Simulation summary

Experimentally, MgCr2O4 (Fd-3m) has a band gap of 3.1 eV (nanostructure). According to GGA-PBEsol, MgCr$_{2}$O$_{4}$ (I4$_{1}$/amd) ((001) plane strained biaxially by +2%) has a calculated minimum direct energy gap of 1.377 eV.
According to GGA-PBE, BaMgSe$_{2}$ (R$\bar{3}$m) has a formation energy per atom of -1.54 eV per atom.